According to r²SCAN+D3(BJ), NaLiBa<sub>2</sub>H<sub>6</sub> (P4/mmm) has a theoretical widest gap near the Fermi level of 2.735 eV and a theoretical gap between filled and empty levels of 2.735 eV. According to HSE, Ni substituting for Ti in TiS3 (P21/m) (1 in 8) has a theoretical widest gap near the Fermi level of 0.732 eV and a theoretical gap between filled and empty levels of 0.732 eV. Measurements on undoped TiS3 (P21/m) find a band gap of 1.07 eV (optical absorption). At the GGA-PBEsol level, Ag substituting for Sr in SrZrO3 (Pnma) (1 in 8) shows a theoretical widest gap near the Fermi level of 3.369 eV and a theoretical gap between filled and empty levels of 0.302 eV. At the DSH level, a Co dopant on an Ag site in chalcopyrite silver gallium telluride (1-in-10 replacement) (remark: doubtful: the k-mesh, or the interpolation on it, may be too coarse) shows a theoretical widest gap near the Fermi level of 1.078 eV, a net spin moment of the cell of 4 μB and a largest spin moment on one atom of 2.770 μB. When undoped AgGaTe2 (I-42d) is measured, the band gap is 1.32 eV. According to HSE, an In dopant on a Ga site (site 3 of 4) in ordered GaP<sub>0.125</sub>As<sub>0.875</sub> (P2) (1-in-16 replacement) has a theoretical widest gap near the Fermi level of 1.433 eV and a theoretical gap between filled and empty levels of 1.433 eV. According to B3PW91, a S dopant on an O site (next to 5 Ca and 1 Mg) in Ca<sub>3</sub>MgO<sub>4</sub> (Cmmm) (1-in-16 replacement) has a theoretical widest gap near the Fermi level of 5.354 eV and a theoretical gap between filled and empty levels of 5.354 eV. According to HSE, a Ba dopant on a Rb site in Cs<sub>3</sub>RbHg<sub>2</sub>Sn<sub>2</sub> (Pm) (1-in-4 replacement) has a theoretical widest gap near the Fermi level of 0.450 eV and a theoretical gap between filled and empty levels of 0.000 eV. At the r²SCAN level, NaBiHf2O6 (R3) shows a theoretical widest gap near the Fermi level of 3.721 eV and a theoretical gap between filled and empty levels of 3.721 eV. At the HSEsol level, a nanosheet of BiSF shows a theoretical widest gap near the Fermi level of 2.703 eV and a theoretical gap between filled and empty levels of 2.703 eV. At the optB88-vdW level, a N dopant on a S site in ordered PbS<sub>0.5</sub>Se<sub>0.5</sub> (P4mm) (1-in-8 replacement) shows a theoretical widest gap near the Fermi level of 0.338 eV and a theoretical gap between filled and empty levels of 0.000 eV. When undoped PbS0.5Se0.5 (alloy, Fm-3m) is measured, the band gap is 0.33 eV (300 K). At the GGA-PBEsol level, an Er dopant on an In site in indium(III) phosphide (1-in-16 replacement) (remark: doubtful) shows a theoretical widest gap near the Fermi level of 0.455 eV. As measured, undoped InP (zinc-blende, F-43m) has a band gap of 1.29 eV. According to PBE0-1/3, a Bi dopant on a S site in ordered Mg<sub>0.25</sub>Zn<sub>0.75</sub>S (P-43m) (1-in-16 replacement) (remark: doubtful) has a theoretical widest gap near the Fermi level of 2.340 eV. Experiment gives Mg0.25Zn0.75S (alloy, P63mc) a band gap of 3.95 eV (film, 300 K, optical transmission).